Calculated properties

## w-BN, (10-10) facet, slab thickness = 8.8 Å
optB88-vdW results
ionization potential (IP): 6.62 eV

## 3R-WS2, nanosheet, 2-layer-thick film
LDA results
remark: doubtful
ionization potential (IP): 5.12 eV
measured: WS2 (R3m): ionisation energy = 5.74 eV (film, 1 layer)

## MoW2S3Se3, nanosheet
PBE0@PBE results
remark: doubtful
ionization potential (IP): 5.90 eV

## CdAl2HfO6 (P-3m1), (11-20) surface, 3.4 Å film
PBE results
ionization potential (IP): 6.49 eV